WC gives orthorhombic La4Mn3FeSi4 (space group Pmm2) (-1.5% biaxial strain in the (001) plane) a magnetic moment of 0.47 μB per atom.
rev-vdW-DF2 gives 1T-iron(II) chloride a formation energy of -0.84 eV per atom. Experimentally, FeCl2 (R-3m) has a formation enthalpy of -341.8 kJ/mol, or -1.181 eV/atom (298 K, review of thermochemical data).
PBE gives Ru (space group Fm-3m) a density of 12.17 g/cm³, a mean distance to the nearest neighbour of 2.692 Å, a lattice constant a of 3.807 Å and a shortest distance from Ru to another atom of 2.692 Å. Measurements on Ru (P63/mmc) find a density of 12.36 g/cm³ (298 K, X-ray).
HSE06@PBE gives hexagonal cesium magnesium trichloride (-3.6% biaxial strain in the (0001) plane, other dimensions held) a calculated smallest direct gap of 6.679 eV. Measurements on unstrained CsMgCl3 (P63/mmc) find a band gap of 8.5 eV.